Ba2S in No. 129, neutral point defect N_i, 24-atom cell by PBEsol → density of states within about 0.4 eV of the Fermi level 0.757 states/eV per atom
TaPt2SeS4Te in No. 8 by r2SCAN+D3(BJ) → density of states within about 0.4 eV of the Fermi level 0.232 states/eV per atom, energy of mixing from TaPt2Se5Te and TaPt2S5Te in the Cm structure -17.91 meV/atom
MnNi6In in No. 123 by optPBE-vdW → density of states within about 0.4 eV of the Fermi level 1.124 states/eV per atom, spin polarisation near the Fermi level -3.08 %, largest spin moment on one atom 3.156 μB
HfCr2Al5 in No. 12 by vdW-DF2 → density of states within about 0.4 eV of the Fermi level 0.635 states/eV per atom
Ni12CrGe5 in No. 189, far pair by PBEsol → density of states within about 0.4 eV of the Fermi level 0.739 states/eV per atom, spin polarisation near the Fermi level 20.65 %, net spin moment of the cell 5.576 μB, largest spin moment on one atom 2.294 μB, interaction energy of the pair (negative for attraction) 0.121 eV
ordered NbAs0.125P0.875 in No. 38, point defect C_P (site 3 of 5), 1 in 14 by r²SCAN → density of states within about 0.4 eV of the Fermi level 0.328 states/eV per atom
MgSc6In in P4/mmm, Cd substituting for Sc (next to 2 In, 2 Mg and 8 Sc), 1 in 24 by r²SCAN → density of states within about 0.4 eV of the Fermi level 1.332 states/eV per atom
Pd6Au5Zn in Immm by PBEsol → density of states within about 0.4 eV of the Fermi level 0.758 states/eV per atom, shear modulus (Hill average) 26.00 GPa, Young's modulus (Hill average) 74.33 GPa, Poisson's ratio (Hill average) 0.430
Mg2Pt9Sb in No. 123, point defect Li_Mg, 1 in 8 by r²SCAN → density of states within about 0.4 eV of the Fermi level 0.595 states/eV per atom
Cr4AgZnTe8 in No. 216 by MS0 → density of states within about 0.4 eV of the Fermi level 0.246 states/eV per atom, spin polarisation near the Fermi level 21.70 %, largest spin moment on one atom 3.077 μB
dicobalt boride in No. 140 by r²SCAN → density of states within about 0.4 eV of the Fermi level 0.680 states/eV per atom, spin polarisation near the Fermi level -60.96 %, largest spin moment on one atom 1.408 μB [experimental value: ordered moment = 0.764 μB (for Co, saturation magnetization)]
BaAg6P2 in No. 123 by rev-vdW-DF2 → density of states within about 0.4 eV of the Fermi level 0.268 states/eV per atom
Ca2CuO3 in Immm, Bi substituting for Cu, 20% Bi by LDA → density of states within about 0.4 eV of the Fermi level 0.161 states/eV per atom
MnPd14Au in No. 123, neutral point defect Au_Pd (site 3 of 5), 32-atom cell by TASK → density of states within about 0.4 eV of the Fermi level 1.109 states/eV per atom, spin polarisation near the Fermi level -24.71 %, net spin moment of the cell 16.64 μB, largest spin moment on one atom 4.362 μB
Ga4N2PAs in Cm, neutral N-on-P antisite, 32-atom cell by PBEsol → density of states within about 0.4 eV of the Fermi level 0.097 states/eV per atom
BaPtPdIn2 in No. 129, neutral point defect Ba_i, 30-atom cell by SOGGA → density of states within about 0.4 eV of the Fermi level 0.527 states/eV per atom
Ge3Bi2S6 in R3m by r2SCAN+rVV10 → density of states within about 0.4 eV of the Fermi level 0.171 states/eV per atom
Nb4TaIr11 in No. 123, middle pair by r2SCAN+SOC → density of states within about 0.4 eV of the Fermi level 0.502 states/eV per atom
K2AgVCl6 in No. 164, neutral point defect Va_Cl, 30-atom cell by PBEsol → density of states within about 0.4 eV of the Fermi level 0.379 states/eV per atom, spin polarisation near the Fermi level 100 %, net spin moment of the cell 7 μB, largest spin moment on one atom 2.054 μB
TiPd6Ni in No. 123 by BEEF-vdW → density of states within about 0.4 eV of the Fermi level 1.280 states/eV per atom
Ni2In3 in No. 164, point defect Y_In (6-fold site), 1 in 18 by HSE06 → density of states within about 0.4 eV of the Fermi level 0.270 states/eV per atom
Sr2PdAg3Sb4 in No. 115 by PBEsol → density of states within about 0.4 eV of the Fermi level 0.349 states/eV per atom
Sc2CoAl8 in No. 123, point defect Ti_Sc, 1 in 8 by r2SCAN+SOC → density of states within about 0.4 eV of the Fermi level 0.313 states/eV per atom
CaNiGe in No. 129, point defect Ga_Ge, 1 in 8 by r²SCAN → density of states within about 0.4 eV of the Fermi level 0.712 states/eV per atom
SrNiCu2Ga4 in No. 166, point defect Zn_Ni, 1 in 4 by PBEsol → density of states within about 0.4 eV of the Fermi level 0.340 states/eV per atom
K3Sb2 in No. 15, point defect Sr_K (14-fold site), 1 in 18 by HSE06 (remark: doubtful: the average over energy may be far from the value at the Fermi level itself, and can even change the other way) → density of states within about 0.4 eV of the Fermi level 0.541 states/eV per atom
ordered Zr0.5Ti0.5F3 in No. 166, point defect Sc_Zr, 1 in 4 by LDA → density of states within about 0.4 eV of the Fermi level 0.479 states/eV per atom, net spin moment of the cell 0.000 μB, largest spin moment on one atom 1.289 μB
AgCu7 in No. 10 by r2SCAN+D4 → density of states within about 0.4 eV of the Fermi level 0.278 states/eV per atom
Mg3AlB8 in No. 191, neutral point defect Mg_Al, 48-atom cell by r²SCAN → density of states within about 0.4 eV of the Fermi level 0.188 states/eV per atom
Pd7Te in No. 225, point defect Pt_Pd (next to 10 Pd and 2 Te), 14.3% Pt by WC → density of states within about 0.4 eV of the Fermi level 1.195 states/eV per atom
Co4Ga3Sn in No. 166 by LDA → density of states within about 0.4 eV of the Fermi level 0.680 states/eV per atom, spin polarisation near the Fermi level 5.94 %, largest spin moment on one atom 0.449 μB
TiAgZnIn in P4mm, Sn substituting for In, 1 in 8 by mBEEF → density of states within about 0.4 eV of the Fermi level 0.519 states/eV per atom